Mn2N in P63/mmc (+2.4% biaxial strain in the (0001) plane) was studied in MACE-MPA-0 (machine-learned potential), where its atomic volume equals 9.6 Å3/atom.
magnesium metasilicate post-perovskite was studied in HSE06 hybrid DFT, where its theoretical E_g^dir equals 7.099 eV. In the lab, MgSiO3 (enstatite, Pbca) shows a band gap of 8.8 eV (300 K, normal-incidence specular reflectance).
GeSb2SeTe3 in R3m, no. 160 was studied in vdW-DF2 (remark: without LO-TO splitting), where its highest-frequency Γ mode without LO–TO splitting equals 167 cm⁻¹.
beta-gallium(II) sulfide (+2.25% [0001] uniaxial strain, lateral dimensions fixed) was studied in vdW-DF-C09, where its theoretical E_g^dir equals 1.643 eV. Experiment gives unstrained GaS (P63/mmc) a smallest direct gap of 2.92 eV (modulated reflectance at room temperature).
V2Pd in Fd-3m was studied in SCAN+rVV10, where its atomic volume equals 13.4 Å3/atom.
Within DFT (PBEsol), WRh2 in Cmcm is found to have a lowest optical phonon frequency at Γ (imaginary shown as negative) of 139.4 cm⁻¹, an EPC constant λ of 0.439 and an electron mean free path at room temperature of 4.814 nm.
Within DFT (PBEsol), SnGe2SiO8 in P2/m is found to have a hole conductivity effective mass (directional harmonic mean) of 1.403 m_0, a Hill shear modulus of 128.2 GPa, a VRH Young's modulus of 324.5 GPa, a ν_VRH of 0.266 and a longitudinal sound speed in the polycrystalline material of 8.182 km s⁻¹.
CuPd2Zn in Fm-3m, no. 225 was studied in HSE06 hybrid DFT, where its atomic volume equals 13.8 Å3/atom.
Zn3HgSnS3Te2 in Cm, no. 8 was studied in DFT (PBEsol), where its lowest optical phonon frequency at Γ (imaginary shown as negative) equals 18.48 cm⁻¹.
Within DFT (PBEsol), PtCoSi4 in P4/mmm, no. 123 (12 GPa) is found to have an atomic volume of 13.3 Å3/atom.
TiSiC2 in P63mc, no. 186 was studied in PBEsol+DMFT, where its largest persistent d-electron local moment in the paramagnet equals 0.000 Bohr magnetons and its largest instantaneous d-shell magnetic moment equals 1.459 Bohr magnetons.
Within DFT (PBEsol), PdMoTiHf in P4mm, no. 99 is found to have an elastic stiffness constant C13 of 119.1 GPa, an elastic stiffness constant C33 of 276.1 GPa, an elastic stiffness constant C44 of 51.54 GPa, an isotropically averaged Drude plasma energy of 4.304 eV, an in-plane Drude plasma frequency of 4.563 eV and a c-axis unscreened plasma energy of 3.733 eV.